| Crystal | Space group | System | Method | Remark | Result | experiment |
|---|---|---|---|---|---|---|
| tetragonal Co$_3$Ni$_2$Si$_{10}$ | I4/mmm, no. 139 | - | MACE-MPA-0 (machine-learned potential) | - | average volume per atom 13.1 A^3/atom | - |
| rhombohedral ordered Ga$_{0.5}$Al$_{1.5}$O$_3$ | R3, no. 146 | -3% axial strain in the [0001] direction | GLLB-SC | - | calculated E$_{gap}$ 7.18 eV | Ga0.5Al1.5O3 (alloy, R-3c): band gap = 7.88 eV (film, XPS energy-loss onset) |
| hexagonal SnMgS$_2$ | P$\bar{6}$m2, no. 187 | - | PBE0@PBE | - | calculated E$_{gap}$ 1.89 eV | - |
| monoclinic Li$_2$AgBr$_3$ | C2/m, no. 12 | - | PBE | - | average volume per atom 22.6 A^3/atom | - |
| hexagonal MoSeTe | P6$_3$mc, no. 186 | - | r²SCAN | - | calculated E$_{gap}$ 0.82 eV | - |
| trigonal Cd$_3$Zn$_3$S$_5$Te | P3m1, no. 156 | - | PET-OMat-S (machine-learned potential) | without LO-TO splitting | ω$_{max}$(Γ) 316 cm^-1 | - |
| GeHfO2S | P4/mmm | - | r²SCAN | - | average volume per atom 16.6 A^3/atom | - |
| monoclinic SnGeC$_3$ | Cm, no. 8 | - | PBEsol | - | average volume per atom 12.1 A^3/atom | - |
| MgNi3O4 | R-3m | -2.4% biaxial strain in the (11-20) plane | PET-OMat-S (machine-learned potential) | - | average volume per atom 9.2 A^3/atom | - |
| W4S5Se3 | P3m1 | - | PBE | - | average electron effective mass 0.54 m₀ | - |
| tetragonal Pb$_2$ZrTiO$_6$ | P4mm, no. 99 | +1.5% axial strain in the [100] direction | PBE | doubtful | m$_h$* (harmonic average over directions) 0.564 m₀ | - |
| tetragonal Pb$_2$ZrNbO$_6$ | P4/mmm, no. 123 | -1.2% axial strain in the [100] direction | PBEsol | - | unit-cell edge length c 4.096 angstrom; mass per unit volume 8.431 g/cm³; average nearest-neighbour interatomic distance 2.183 angstrom; smallest first-neighbour distance of lead 2.858 angstrom; distance from lead to the furthest atom in its first coordination sphere 2.921 angstrom; average transverse strain 0.519 % | - |
| rhombohedral ordered HgSe$_{0.5}$Te$_{0.5}$ | R3m, no. 160 | under biaxial strain of +3% in the (10$\bar{1}$0) plane | PBEsol | - | strain energy per atom 10.61 meV atom⁻¹; mean in-plane stress σ$_∥$ (positive = tensile) 1.817 GPa | - |
| CoRuCuAl | I-4m2 | - | SevenNet-l3i5 (machine-learned potential) | doubtful: it relaxed to a cell whose proportions differ from the given one's by over 8% | average volume per atom 12.7 A^3/atom | - |
| monoclinic Li$_7$Mn$_4$RhO$_{12}$ | C2, no. 5 | - | r²SCAN | - | average volume per atom 8.7 A^3/atom | - |
| tetragonal perovskite PbTiO$_3$ | - | under biaxial strain of +0.8% in the (001) plane | PBEsol | - | strain energy per atom 0.834 meV atom⁻¹; mean in-plane stress σ$_∥$ (positive = tensile) 1.286 GPa | - |